DFT results

Compound & Space group & Case & Method & Remark & Result & measured \\
\hline
ordered Mg$_{0.25}$Zn$_{0.75}$O & #156 & (0001) in-plane biaxial strain of +1.5% & r2SCAN & - & hole effective mass (harmonic mean over directions) 0.928 m_0 & - \\
Sc$_{2}$YN$_{3}$ & #12 & +1.5% [010] uniaxial strain & LDA & - & longest center-to-vertex distance in the Sc coordination polyhedron 2.299 Å; mean transverse normal strain -0.300 % & - \\
TiCr$_{2}$S$_{4}$ & #12 & +2% uniaxial deformation along [001], cell otherwise fixed & PBEsol & - & magnetic moment 0.86 μ_B/atom & - \\
ordered Ge$_{0.75}$Si$_{0.25}$O$_{2}$ & #10 & (010) in-plane biaxial strain of +1.6% & PBE+D3(BJ) & - & hole effective mass (harmonic mean over directions) 1.343 m_0 & - \\
Sn4Ge4Se7Te & Pm & +1% uniaxial strain along [100] & rVV10 & - & a-axis lattice constant 9.117 Å; b 4.135 Å; unit-cell parameter c 11.79 Å; density 5.405 g cm⁻³; mean NN distance 2.716 Å; min. Te–1NN distance 2.822 Å & - \\
MoTaN & #129 & -2.25% biaxial (110) strain at constant perpendicular cell length & r2SCAN & - & mean NN distance 2.154 Å; min. Ta–1NN distance 2.156 Å; longest center-to-vertex distance in the Ta coordination polyhedron 2.213 Å & - \\
Ga$_{2}$InSb$_{3}$ & #20 & - & MACE-MPA-0 (machine-learned potential) & - & frequency of the lowest Γ-point optical mode (negative values denote imaginary frequencies) 46.38 cm^-1 & - \\
Mo$_{2}$CrTi$_{3}$N$_{6}$ & #174 & - & MACE-MPA-0 (machine-learned potential) & - & average volume per atom 10.2 Å3/atom & - \\
PbTiO3 & Pm-3m & at 20 GPa & r2SCAN & - & average volume per atom 11.2 Å3/atom & PbTiO3 (P4mm) at ambient pressure: volume = 12.68 Å³/atom (298 K, diffraction) \\
ordered Mg$_{0.25}$Cd$_{0.5}$Zn$_{0.25}$Te & #6 & P = 4.5 GPa & PBEsol & - & average volume per atom 29.6 Å3/atom & - \\
NbZrO4 & P4/mmm & - & PBEsol & - & density 6.566 g cm⁻³; mean NN distance 2.157 Å; a-axis lattice constant 3.553 Å; unit-cell parameter c 4.971 Å; mean distance between the niobium site and the 8 closest atoms 2.151 Å & - \\
PdRu3Si4 & Amm2 & - & r2SCAN & - & DOS near E$_{F}$ (about ±0.2 eV) 0.426 states/eV per atom & - \\
GaVCSn & P3m1 & - & PET-OMat-S (machine-learned potential) & - & average volume per atom 17.3 Å3/atom & - \\
ordered In$_{0.5}$Ga$_{0.5}$N & #115 & +1% biaxial (001) strain at constant perpendicular cell length & GW (G0W0@PBE) & - & calculated electronic band gap 0.81 eV & In0.5Ga0.5N (alloy, wurtzite, P63mc): band gap = 1.75 eV (film, 295 K, optical absorption) \\
BiTl$_{2}$Rb & #225 & - & WC+SOC & - & DOS near E$_{F}$ (about ±0.2 eV) 0.153 states/eV per atom; average Fermi velocity 3.980 10⁵ m/s & - \\
Sn$_{3}$Pb$_{3}$STe$_{5}$ & #47 & - & r2SCAN & - & ΔE$_{f}$ -0.38 eV/atom & - \\
VAlZn$_{4}$O$_{8}$ & #10 & - & HSE06 & - & calculated electronic band gap 1.76 eV & - \\
AuI & P42/ncm & - & LDA (VWN) & - & calculated minimum direct energy gap 1.502 eV & - \\
AlB2-type ScB$_{2}$ & - & P = 3 GPa & PBE & - & a-axis lattice constant 3.130 Å; unit-cell parameter c 3.506 Å; density 3.717 g cm⁻³; mean NN distance 2.044 Å; min. Sc–1NN distance 2.518 Å; longest center-to-vertex distance in the Sc coordination polyhedron 2.518 Å & ScB2 (hexagonal, P6/mmm) at ambient pressure: a = 3.146, c = 3.518 Å, density = 3.67 g/cm³ \\
ideal β-cristobalite GeO$_{2}$ & #227 & - & WC & - & electron band mass 0.33 m_0 & - \\
wurtzite AlP & - & +2% uniaxial deformation along [1$\bar{1}$00], cell otherwise fixed & GW (G0W0@PBE) & - & calculated minimum direct energy gap 3.107 eV & unstrained AlP (F-43m): smallest direct gap = 3.6 eV (298 K, at zone centre) \\
alpha-cristobalite SiO2 & P41212 & -1% uniaxial strain along [110] & HSE06@PBE & - & calculated minimum direct energy gap 7.347 eV & unstrained SiO2 (P42/mnm): optical gap = 8.75 eV (single crystal, 290 K, optical absorption threshold) \\
TiCoSi & P-62m & - & PBE & - & DOS near E$_{F}$ (about ±0.2 eV) 0.712 states/eV per atom & - \\
ordered NiGe$_{0.25}$Si$_{0.75}$ & #4 & P = 10 GPa & r2SCAN & - & average volume per atom 11.0 Å3/atom & - \\
ordered Ge$_{0.4375}$Si$_{0.5625}$ & #6 & (010) in-plane biaxial strain of +2.4% & PBEsol & - & average volume per atom 22.1 Å3/atom & - \\
Se & #152 & (0001) in-plane biaxial strain of -1.5% & LDA & doubtful: the gap is so narrow that the bands may be crossed or inverted & calculated minimum direct energy gap 0.073 eV & unstrained Se (P3221): smallest direct gap = 1.95 eV (at an unstated temperature) \\
PtS & #131 & - & GW (G0W0@PBE) & - & calculated minimum direct energy gap 1.351 eV & optical gap = 0.8 eV (300 K, direct) \\
Cd$_{2}$Zn$_{3}$MgO$_{6}$ & #8 & (100) in-plane biaxial strain of +2% & PW91 & - & average volume per atom 13.9 Å3/atom & - \\
CuCoFe$_{2}$ & #63 & - & PBEsol & - & magnetic moment 1.66 μ_B/atom & - \\
FePt2Ni2 & Imm2 & - & PBEsol & - & magnetic moment 0.97 μ_B/atom & - \\
ScLaO$_{3}$ & #12 & P = 6 GPa & PBE & - & longest center-to-vertex distance in the O coordination polyhedron 2.585 Å; volume strain ε$_{V}$ -4.819 % & - \\
TiNb & Cmmm & - & PBE & - & Fermi-level density of states 1.754 states/eV per atom; average Fermi velocity 3.468 10⁵ m/s & - \\